Calculated properties

At the rigid-ion Morse (force field) level, scheelite ZrGeO$_{4}$ ((100) plane strained biaxially by -1.6%) shows a strain energy per atom of 8.025 meV per atom and an avg. in-plane stress (+ = tension) of -7.874 GPa.
According to HSE06, Mo1 Ta1 W2 (Fm-3m, no. 225) has a ΔE$_{f}$ of -0.07 eV per atom.
At the WC level, Cu1 Ti2 Zn1 (I4/mmm, no. 139) shows an electronic density of states near the Fermi level (within about 0.2 eV) of 1.184 states/eV per atom and an average v$_{F}$ of 3.446 10⁵ m/s.
According to r²SCAN+rVV10, Ge2 P2 Te5 (P-3m1, no. 164) has a calculated minimum direct band gap of 0.289 eV.
According to PET-OMAD-S (machine-learned potential), Bi1 I3 Zn3 (Pm, no. 6) has a ΔE$_{f}$ of -0.37 eV per atom.
At the r²SCAN-L level, B2 Ni3 Sc1 (P6/mmm, no. 191) shows an electronic density of states near the Fermi level (within about 0.4 eV) of 0.641 states/eV per atom.
According to HSE06, C1 N4 Si2 (Aea2, no. 41) ([100] axis strained uniaxially by -1.2%) has a lowest zone-centre optic mode frequency (negative when imaginary) of 102.5 cm⁻¹.
At the r²SCAN+rVV10 level, Ni3 Pd1 Si8 (Pm-3m, no. 221) (remark: doubtful: it includes the strain energy of another functional's geometry) shows a ΔE$_{f}$ of -0.29 eV per atom.
According to PET-OMat-S (machine-learned potential), Mo4 Nb1 Ti1 (P-3m1, no. 164) has a single-crystal elastic constant C44 of 75.28 GPa, a VRH Poisson's ratio of 0.371, an aggregate compressional wave velocity V$_{P}$ of 5.679 km/s, a transverse wave speed c$_{T}$ in a polycrystalline solid of 2.570 km/s and a Debye temperature Θ$_{D}$ from the average sound velocity of 341.3 K.
At the PET-OMAD-S (machine-learned potential) level, Al1 Nb2 W1 (Fm-3m, no. 225) (remark: doubtful: the cell is unstable against strain in DFT) shows a bulk modulus B of 176 GPa.
At the r²SCAN level, Nb2O5 (C2/m) shows a mean atomic volume of 17.4 A^3/atom. In experiments on it, the volume is 14.64 Å³/atom (diffraction).
According to r²SCAN, Sr2Mg2HfScPd4 (C222) has an electronic density of states near the Fermi level (within about 0.2 eV) of 0.563 states/eV per atom.
At the PBEsol+D3(BJ) level, Ge1 Si5 Sn4 (I-4m2, no. 119) (2 GPa) shows a mean atomic volume of 24.7 A^3/atom.
At the HSE12s level, Ca2 Sn1 Zn1 (P4/mmm, no. 123) shows a calculated band gap of 0.00 eV.
According to PBEsol, Cu1 N1 Pd1 Sr2 (P4/mmm, no. 123) has a ΔE$_{f}$ of -0.45 eV per atom.
According to PET-MAD-S 1.6 (machine-learned potential), Al7 P5 Sb2 (R3m, no. 160) has a mean atomic volume of 22.8 A^3/atom.